Simulation summary

When trigonal ordered Ge₀.₇₅Si₀.₂₅ (#156) (+1.2% biaxial strain in the (0001) plane) is calculated with DFT (PBEsol), the frequency of the lowest Γ-point optical mode (negative values denote imaginary frequencies) is 49.44 1/cm. When tetragonal scandium vanadium thallium carbide (Sc₃V₃Tl₂C₂) (#115) is calculated with DFT (PBE), the a-axis lattice constant is 4.345 Å, the unit-cell edge length c is 8.572 Å, the D_calc is 7.393 g/cc and the average nearest-neighbor distance ⟨dNN⟩ is 2.308 Å. We ran HSE06 hybrid DFT on monoclinic hafnium tin nitride (HfSn₂N₄) (#6) and found that its calculated energy band gap is 1.82 eV. When WC-type niobium(III) nitride (+2.4% biaxial strain in the (10-10) plane) is calculated with DFT (PBE), the N(E) within ~0.2 eV of EF is 0.090 states/eV per atom. We ran DFT (PBE) on NiSi2 (Fm-3m) and found that its N(E) within ~0.2 eV of EF is 0.304 states/eV per atom and its average band velocity magnitude at EF is 6.861 10⁵ m/s. When tetragonal intermetallic NiFe (#129) (+2% biaxial strain in the (110) plane) is calculated with DFT (PBE), the N(E) within ~0.2 eV of EF is 0.928 states/eV per atom, the average band velocity magnitude at EF is 3.007 10⁵ m/s, the electron spin polarization in an energy window around EF is -54.98 %, the maximum site-projected spin moment is 2.637 μB, the E(ε) − E(0) is 3.153 meV per atom and the average of the two in-plane principal stresses (tension taken as positive) is 2.127 GPa. Measurements on unstrained NiFe (alloy, Fm-3m) find an ordered moment of 2.6 μB (for Fe, neutron diffuse scattering). We ran RPBE on rhombohedral lead zinc telluride (PbZnTe₂) (#166) (remark: doubtful: it includes the strain energy of another functional's geometry) and found that its formation enthalpy is -0.26 eV atom⁻¹. We ran PBE+D3(BJ) on hexagonal Re1 S2 Te2 Ti1 (#187) and found that its formation enthalpy is -0.40 eV atom⁻¹. We ran PET-OMat-S+D3(BJ) (machine-learned potential) on monoclinic As1 Ga4 P2 Sb1 (#6) (on the lattice of In4P2AsSb) and found that its polycrystalline shear modulus in the Voigt-Reuss-Hill approximation is 29.08 GPa, its Young's modulus (Voigt–Reuss–Hill average) is 57.88 GPa, its νH is -0.005, its polycrystalline longitudinal sound velocity is 3.852 km/s, its transverse elastic wave velocity in the polycrystal is 2.731 km/s and its θD^el is 288.1 K. When orthorhombic Ge2 N4 Sn1 (#74) is calculated with DFT (PBEsol) (remark: without LO-TO splitting), the highest optical phonon frequency at Γ is 776 1/cm. We ran TPSS on trigonal gallium indium aluminum phosphide (Ga₂InAlP₄) (#156) (P3m1 order with 10% unlike pairs) (remark: doubtful: it includes the strain energy of another functional's geometry) and found that its formation enthalpy is -0.38 eV atom⁻¹. We ran DFT (PBEsol) on monoclinic Ge2 S5 Sb2 (#8) and found that its cell volume per atom is 22.8 Å³ per atom. When orthorhombic Cl4 Hf1 N4 Ti3 (#35) is calculated with HSE03, the calculated energy band gap is 1.61 eV. We ran DFT (PBEsol) on trigonal intermetallic Co₃Cu₄Ti (#156) and found that its D_calc is 8.649 g/cc, its average nearest-neighbor distance ⟨dNN⟩ is 2.476 Å, its a-axis lattice constant is 2.508 Å, its unit-cell edge length c is 16.87 Å and its average distance from the Ti site to its 12 nearest neighbors is 2.620 Å. We ran DFT (PBE) on orthorhombic C1 Cr2 N2 Ta1 (#38) and found that its N(E) within ~0.2 eV of EF is 0.423 states/eV per atom, its electron spin polarization in an energy window around EF is 31.04 % and its maximum site-projected spin moment is 0.383 μB. We ran rVV10 on orthorhombic intermetallic NbMo (#65) and found that its N(E) within ~0.2 eV of EF is 0.672 states/eV per atom and its average band velocity magnitude at EF is 7.149 10⁵ m/s. We ran DFT (PBE) on Ba2ZrTiO6 (Pmm2) (at 6 GPa) and found that its calculated energy band gap is 2.36 eV. As measured, Ba2ZrTiO6 (alloy, Pm-3m) at ambient pressure has a band gap of 3.3 eV (diffuse reflectance). When hcp Ta (P63/mmc) is calculated with DFT (PBEsol), the cell volume per atom is 18.1 Å³ per atom. Experimentally, Ta (P-421m) has a volume of 18.44 Å³/atom (295 K, diffraction). We ran r2SCAN meta-GGA on monoclinic intermetallic K₄AgAuBi₂ (#12) (+1% biaxial strain in the (100) plane) and found that its cell volume per atom is 35.8 Å³ per atom. We ran r2SCAN meta-GGA on rhombohedral potassium tantalum niobium oxide (K₂TaNbO₆) (#160) (-2.25% biaxial strain in the (0001) plane) and found that its calculated minimum direct energy gap is 2.441 eV. When orthorhombic intermetallic Fe₂CoPt₂Ni₃ (#25) is calculated with DFT (PBEsol), the formation enthalpy is -0.14 eV atom⁻¹. When cubic CuO (copper monoxide) (#216) (at 1 GPa) is calculated with DFT-LDA, the N(E) within ~0.2 eV of EF is 1.082 states/eV per atom, the average band velocity magnitude at EF is 2.970 10⁵ m/s and the enthalpy relative to the P63/mmc phase is -148.6 meV per atom. When a two-dimensional crystal of titanium molybdenum telluride (TiMoTe₄) is calculated with r2SCAN meta-GGA, the calculated energy band gap is 0.00 eV. We ran HSEsol on Sn2Re2SeTe7 (P3m1) and found that its calculated energy band gap is 0.00 eV. We ran HSE06@PBE on monoclinic Ge1 In2 O7 Si1 (#8) (-2.25% biaxial strain in the (001) plane) and found that its calculated minimum direct energy gap is 4.506 eV. When a two-dimensional crystal of P (elemental phosphorus) (-1.6% biaxial strain in its plane) is calculated with vdW-DF-C09, the frequency of the lowest Γ-point optical mode (negative values denote imaginary frequencies) is 86.24 1/cm. When half-Heusler yttrium platinum bismuth is calculated with DFT (PBE), the cell volume per atom is 25.5 Å³ per atom. When rhombohedral As3 Ga2 In2 Sb1 (#160) (-0.75% uniaxial strain along [0001]) is calculated with DFT (PBEsol), the cell volume per atom is 26.8 Å³ per atom. When orthorhombic ordered Cu₃Al₀.₅Ga₀.₅ (#25) (at 10 GPa) is calculated with DFT (PBEsol), the N(E) within ~0.2 eV of EF is 0.297 states/eV per atom. When orthorhombic intermetallic Pt₃PdZn₄ (#25) (+2.25% biaxial strain in the (001) plane) is calculated with DFT (PBEsol), the longest Pd–X distance (X = first-shell neighbor) is 2.812 Å and the εzz (z normal to the (001) plane) is -3.267 %. We ran DFT (PBEsol) on monoclinic ordered In₀.₂₅Al₀.₇₅N (#6) and found that its cell volume per atom is 11.7 Å³ per atom. When tetragonal Br3 Li6 N1 (#87) (started as Cm) is calculated with DFT-LDA, the cell volume per atom is 16.2 Å³ per atom. As measured, Br3 Li6 N1 (Fm-3m) has a volume of 17.59 Å³/atom (diffraction).